{"compound": "PbZrTe3", "space_group": "R3m", "method": "rev-vdW-DF2", "unit cell dimension a [Å]": 4.096, "length of lattice vector c [Å]": 33.29, "density [g/cm^3]": 7.018, "avg. NN distance r_NN [Å]": 2.949}
{"compound": "ZrCuSiAs", "space_group": "P4/nmm, no. 129", "system": "biaxial ε_∥ = +2%, (001) plane", "method": "GGA-PBE", "mean density of states in a window of roughly ±0.2 eV centred on E_F [states/eV per atom]": 0.175, "strain-induced change in total energy [meV per atom]": 8.931, "average in-plane stress (tensile positive) [GPa]": 4.190}
{"compound": "In3GaN4", "space_group": "C2/m", "method": "HSE06@PBE", "calculated E_g [eV]": 1.20}
{"compound": "IrRhCo2", "space_group": "R-3m", "method": "GGA-PBEsol", "heat of formation [eV/atom]": 0.08}
{"compound": "SnSi₅Ge₆", "space_group": "P3m1, no. 156", "method": "GGA-PBEsol", "atomic volume [Å³ per atom]": 23.1}
{"compound": "paraelectric antimony sulfoiodide", "system": "ε_[010] = -1.2%, uniaxial", "method": "rev-vdW-DF2", "calculated E_g^dir [eV]": 1.646, "experiment": "unstrained SbSI (paraelectric, Pnma): smallest direct gap = 1.88 eV (along c, 298 K, E parallel to c, absorption edge)"}
{"compound": "Ni3PtSi4", "space_group": "Pm", "system": "+2.25% shear strain between [100] and [010]", "method": "r²SCAN+rVV10", "mean density of states in a window of roughly ±0.2 eV centred on E_F [states/eV per atom]": 0.286}
{"compound": "titanium orthosilicate", "space_group": "Cmmm, no. 65", "method": "PBEsol+U", "calculated E_g [eV]": 1.25}
{"compound": "Cu3Au-type PdCu₃", "system": "biaxial ε_∥ = +1%, (001) plane", "method": "GGA-PBEsol", "softest optical mode frequency at q = 0 (negative if unstable) [1/cm]": 149.0}
{"compound": "KBiO2", "space_group": "R-3m", "system": "at 15 GPa", "method": "GGA-PBE", "remark": "without LO-TO splitting", "maximum zone-center phonon frequency (no LO-TO splitting) [1/cm]": 451}
{"compound": "lanthanum ferrite", "space_group": "Pm3̄m, no. 221", "method": "r²SCAN", "magnetic moment [μ_B/atom]": 0.81, "experiment": "LaFeO3 (orthorhombic perovskite, Pnma): saturation moment per atom = 0.0088 μB (single crystal, in a saturating field, weak ferromagnetic moment of canted antiferromagnet)"}
{"compound": "LaB₅C", "space_group": "P4mm, no. 99", "method": "MACE-MPA-0 (machine-learned potential)", "heat of formation [eV/atom]": -0.49}
{"compound": "zinc-blende gallium antimonide", "space_group": "F4̄3m, no. 216", "system": "biaxial ε_∥ = +1.5%, (001) plane", "method": "PW91", "atomic volume [Å³ per atom]": 30.3}
{"compound": "InGa₃Te₂Se₂", "space_group": "P3m1, no. 156", "system": "ε_[0001] = +2%, uniaxial", "method": "PBE+D3(BJ)", "atomic volume [Å³ per atom]": 28.7}
{"compound": "Pt₂Ge", "space_group": "P6₃/mmc, no. 194", "system": "at p = 3 GPa", "method": "GGA-PBEsol", "ΔV/V_0 [%]": -1.566}
{"compound": "Sn2GeSi", "space_group": "P-4m2", "system": "+1% biaxial strain in the (001) plane", "method": "GFN1-xTB (tight binding)", "softest optical mode frequency at q = 0 (negative if unstable) [1/cm]": 21.35}
{"compound": "TlBiW2O6", "space_group": "Pmm2", "method": "HSE", "calculated E_g [eV]": 0.00}
{"compound": "ordered Si₀.₅Ge₀.₅", "space_group": "Pnma, no. 62", "method": "MACE-MPA-0 (machine-learned potential)", "atomic volume [Å³ per atom]": 21.9}
{"compound": "Sn₄S₂SeTe", "space_group": "Pm, no. 6", "system": "biaxial ε_∥ = -0.5%, (100) plane", "method": "rev-vdW-DF2", "hole eff. mass (directional harmonic avg.) [m_e]": 0.590, "strain-induced change in total energy [meV per atom]": 0.220, "average in-plane stress (tensile positive) [GPa]": -0.234}
{"compound": "MoSSe", "system": "ultrathin sheet", "method": "GFN1-xTB (tight binding)", "remark": "without LO-TO splitting", "maximum zone-center phonon frequency (no LO-TO splitting) [1/cm]": 377}
{"compound": "tetragonal barium titanate", "system": "biaxial ε_∥ = -3%, (100) plane", "method": "GGA-PBEsol", "average in-plane stress (tensile positive) [GPa]": -9.394}
{"compound": "WNbSTe₃", "system": "ultrathin sheet", "method": "GGA-PBEsol", "mean density of states in a window of roughly ±0.2 eV centred on E_F [states/eV per atom]": 0.479, "average two-dimensional elastic modulus E_2D [N/m]": 83.17}
{"compound": "trigonal tellurium", "method": "DFT-LDA", "atomic volume [Å³ per atom]": 32.1, "experiment": "volume = 34.00 Å³/atom (diffraction)"}
{"compound": "Cd₂GeZnSe₄", "space_group": "Amm2, no. 38", "system": "at p = 6 GPa", "method": "PBE+D3(BJ)", "mean density of states in a window of roughly ±0.2 eV centred on E_F [states/eV per atom]": 0.144}
{"compound": "P2OSe2", "space_group": "P4/nmm", "method": "DFT-LDA", "remark": "doubtful", "mean density of states in a window of roughly ±0.2 eV centred on E_F [states/eV per atom]": 0.073}
{"compound": "Y₂NbTe₂S", "space_group": "P3̄m1, no. 164", "method": "revPBE", "mean density of states in a window of roughly ±0.2 eV centred on E_F [states/eV per atom]": 0.780}
{"compound": "hexagonal hafnium diboride", "system": "ε_[0001] = +1.6%, uniaxial", "method": "LDA (VWN)", "mean density of states in a window of roughly ±0.2 eV centred on E_F [states/eV per atom]": 0.101}
{"compound": "Fe₆Co₅Pt", "space_group": "Pmmm, no. 47", "method": "SevenNet-l3i5 (machine-learned potential)", "remark": "doubtful: it relaxed to a cell whose proportions differ from the given one's by over 8%; without LO-TO splitting", "maximum zone-center phonon frequency (no LO-TO splitting) [1/cm]": 328}
{"compound": "GeCuTe2", "space_group": "P4/mmm", "method": "GGA-PBEsol", "atomic volume [Å³ per atom]": 22.4}
{"compound": "SrZrO₂Se", "space_group": "P4/mmm, no. 123", "method": "GGA-PBE", "single-crystal elastic constant C33 [GPa]": 145.9, "single-crystal elastic constant C44 [GPa]": 32.63, "Poisson's ratio from the Hill-averaged bulk and shear moduli": 0.252, "polycrystalline P-wave velocity [km s⁻¹]": 6.017, "isotropic aggregate V_S [km s⁻¹]": 3.462, "θ_D^el [K]": 425.8}
{"compound": "Cd₃B₂Ge₃C₂", "space_group": "P6̄m2, no. 187", "system": "at p = 4.5 GPa", "method": "GGA-PBEsol", "mean density of states in a window of roughly ±0.2 eV centred on E_F [states/eV per atom]": 0.310}
{"compound": "WCrB₈", "space_group": "C2/m, no. 12", "system": "biaxial ε_∥ = -4.5%, (100) plane", "method": "GGA-PBE", "distance from tungsten to the furthest atom in its first coordination sphere [Å]": 2.290, "lattice strain perpendicular to the (100) planes [%]": 2.182}